DFT results

Calculations on Ca3LaY3O9 (space group R3) with DFT-PBEsol yield a heat of formation of -3.3 eV per atom.
Calculations on TaGe2 (space group P6222) (at 10 GPa) with DFT-HSE06 yield a theoretical band gap of 0.0 eV. As measured, TaGe2 (C40, P6222) at ambient pressure has a band gap of 0 eV (a metal, no gap).
With SCAN, we obtain for YSeF (space group P6_3mc, #186) a volume of 21 Å³ per atom. Experiment gives YSeF (Pnma) a volume of 21.28 Å³/atom (diffraction).
With TM, we obtain for Cu3Fe (space group P4/mmm, #123) a volume of 12 Å³ per atom.